Computed values

Cu₂InAlSe₃S (P1)
functional: DFT-HSE06
calculated band gap: 1.63 eV

Pb₄Cd₂Se₃STe₂ (Cm)
functional: DFT-r2SCAN
volume: 28.4 Å³/atom

Bi₂O₂Se (I4/mmm), +1.2% shear strain between [100] and [001]
functional: DD-PBE0
calculated smallest direct gap: 1.795 eV

As2SnSe5 (P1)
functional: PET-OMAD-S+D3(BJ) (machine-learned potential)
lowest optical phonon at the zone centre (negative if imaginary): 48.24 cm⁻¹

InGaZnO₄ (R3m)
functional: evGW0@PBEsol
calculated smallest direct gap: 3.191 eV
experiment: InGaZnO4 (R-3m): band gap 3.27 eV (powder, optical gap)

CuSiO₃ (Pmma)
functional: DFT (LDA)
remark: not the ground state; doubtful: the run may have ended in a false, metastable or unconverged electronic or spin state
largest spin moment on one atom: 0.001 μB

CoPt₃Al₄ (R3)
functional: PET-OMat-S (machine-learned potential)
volume: 14.2 Å³/atom

TiPt₂Se₆ (P3̄m1), at 6 GPa
functional: r²SCAN+D3(BJ)
remark: without LO-TO splitting
top optical phonon: 315 cm-1

Ta₂NiAl₃ (P6₃/mmc), at 10 GPa
functional: PBEsol+DMFT
largest lasting moment of a d shell in the paramagnet: 0.027 μB
largest instantaneous moment of a d shell: 0.985 μB
mass enhancement of the quasiparticles: 1.058

CsSrScI₆ (P312)
functional: rSCAN
volume: 53.1 Å³/atom

Ge2SiC (Pmm2), +1.5% biaxial strain in the (001) plane
functional: r²SCAN+D3(BJ)-ATM
density of states within about 0.2 eV of the Fermi level: 0.196 states/eV per atom
mean Fermi velocity: 9.342 10⁵ m/s

InGaB₂P₄ (Amm2)
functional: DFT-r2SCAN
calculated band gap: 0.35 eV

CsCaSbBr₆ (P312)
functional: DFT-r2SCAN
mean electron mass: 1.25 m_e

TaHfWMo (F4̄3m), on the lattice of TaNbWMo
functional: HISS
density of states within about 0.2 eV of the Fermi level: 0.914 states/eV per atom
mean Fermi velocity: 6.634 10⁵ m/s

AgCuHgSiSe₄ (I4̄)
functional: PET-OMAD-S (machine-learned potential)
energy of formation: -0.25 eV/atom

Mg₂GeS₄ (I4̄2m)
functional: vdW-DF-cx
mean electron mass: 0.78 m_e

Ba2TeH2 (I4/mmm)
functional: DFT-PBEsol
mean electronic relative permittivity: 6.032
long-wavelength refractive index (mean over directions): 2.456
birefringence (extraordinary less ordinary index): -0.017

TiRhCu (C2/c)
functional: DFT-r2SCAN
lowest optical phonon at the zone centre (negative if imaginary): 62.97 cm⁻¹

Sr₂PdPtGe₆ (Amm2)
functional: AM05
density of states within about 0.4 eV of the Fermi level: 0.324 states/eV per atom

VF₃ (Pm3̄m)
functional: OFR2
density of states within about 0.4 eV of the Fermi level: 0.603 states/eV per atom
spin polarisation near the Fermi level: 100 %
largest spin moment on one atom: 1.863 μB

Hf₂CdC (R3m)
functional: PET-OMAD-S (machine-learned potential)
remark: without LO-TO splitting
top optical phonon: 611 cm-1

Al₄NP₃ (Cm)
functional: DFT-r2SCAN
energy of formation: -0.78 eV/atom

RbAuSe (Cmcm)
functional: DFT-PBEsol
remark: without LO-TO splitting
top optical phonon: 236 cm-1

In₂Sb₂SeSTe₄ (P2/m)
functional: LDA (VWN)
density of states within about 0.2 eV of the Fermi level: 0.376 states/eV per atom